| Compound | Symmetry | System | Method | Remark | Result | expt. |
|---|---|---|---|---|---|---|
| SiS | - | neutral S antisite on the Si site (SSi) in a sheet, supercell of 48 atoms | SOGGA | - | theoretical largest spacing between adjacent energy levels near the Fermi level 0.205 eV; theoretical energy separation between the highest filled and lowest empty states 0.000 eV | - |
| wolframite-type MgWO4 | - | Re-for-W substitution (ReW), substitution level 1/4 | HSE06 | - | theoretical largest spacing between adjacent energy levels near the Fermi level 2.466 eV; theoretical energy separation between the highest filled and lowest empty states 1.765 eV; total spin moment ms of the cell 1 μB | undoped MgWO4 (wolframite, monoclinic, P2/c): band gap = 4.06 eV |
| cotunnite-type CaF2 | - | Ti-for-Ca substitution (TiCa), substitution level 1/8 | HSE06 | - | theoretical largest spacing between adjacent energy levels near the Fermi level 5.816 eV; theoretical energy separation between the highest filled and lowest empty states 3.714 eV; total spin moment ms of the cell 2 μB; maximum spin magnetic moment on a single atom 1.711 μB | undoped CaF2 (Fm-3m): band gap = 12.0 eV (298 K) |
| V2CdCl6 | C2/m | Nb-for-vanadium substitution (Nb_V), substitution level 1/6 | r²SCAN+rVV10 | not the ground state; doubtful: the cells may be in different spin or electronic states, so their differences needn't come from the stated change | theoretical largest spacing between adjacent energy levels near the Fermi level 1.680 eV; theoretical energy separation between the highest filled and lowest empty states 1.680 eV | - |
| KNaEuNbO5 | P4/nmm | - | PBE0 | doubtful | theoretical largest spacing between adjacent energy levels near the Fermi level 4.384 eV | - |
| Y2CdSe4 | I41/amd | - | HSE06 | - | theoretical largest spacing between adjacent energy levels near the Fermi level 1.496 eV; theoretical energy separation between the highest filled and lowest empty states 1.496 eV | - |
| ordered Sn0.25Ge0.75Se2 | C2 | - | r2SCAN | - | theoretical largest spacing between adjacent energy levels near the Fermi level 1.930 eV; theoretical energy separation between the highest filled and lowest empty states 1.930 eV | - |
| ordered Cd0.5Hg0.375Zn0.125S | Pm | neutral vacant Hg site (VHg) (site 1 of 3), supercell of 32 atoms | HSE06 | doubtful: the run may have ended in a false, metastable or unconverged electronic or spin state | theoretical largest spacing between adjacent energy levels near the Fermi level 1.585 eV; theoretical energy separation between the highest filled and lowest empty states 0.000 eV | - |